DFT results

- Ga3 Ni1 Si2 Y3 (space group P-62m, no. 189): SevenNet-0 (machine-learned potential) bulk modulus 81 GPa
- Ag2 Ga1 In1 O4 (space group P-6m2, no. 187): PET-MAD-S 1.6 (machine-learned potential) lowest optical-branch frequency at the BZ center (negative for an imaginary mode) 14.51 cm⁻¹, directionally averaged lattice thermal conductivity κL at 300 K 10.77 W m⁻¹ K⁻¹, κph(300 K) perpendicular to the c axis 9.623 W m⁻¹ K⁻¹, lattice thermal conductivity in the c direction at 300 K 13.06 W m⁻¹ K⁻¹, orientation-averaged phonon thermal conductivity at 300 K for isotopically pure material 10.82 W m⁻¹ K⁻¹
- γ-H4NBr (space group P4/nmm, no. 129), -0.75% [100] uniaxial strain: rVV10 lowest optical-branch frequency at the BZ center (negative for an imaginary mode) 74.67 cm⁻¹
- Cd1 Hg2 Mg1 Se4 (space group I-42m, no. 121): LDA (remark: doubtful: the gap is so narrow that the bands may be inverted) mh* (harmonic average over directions) 0.087 m₀
- SnPbGe3Si3 (space group Pm), +2% biaxial strain in the (001) plane: PBEsol+SOC DOS near EF (about ±0.2 eV) 0.076 states/eV per atom
- Ag1 Al1 Zr2 (space group Cmmm, no. 65): r²SCAN+rVV10 cell volume per atom 19.2 Å³/atom
- A-type yttrium sesquioxide (space group P-3m1, no. 164): r2SCAN cell volume per atom 13.5 Å³/atom; vs expt.: Y2O3 (Ia-3): volume 14.87 Å³/atom (diffraction)
- FeCo2AlC (space group P4/mmm): WC total magnetic moment per atom 0.21 μB/atom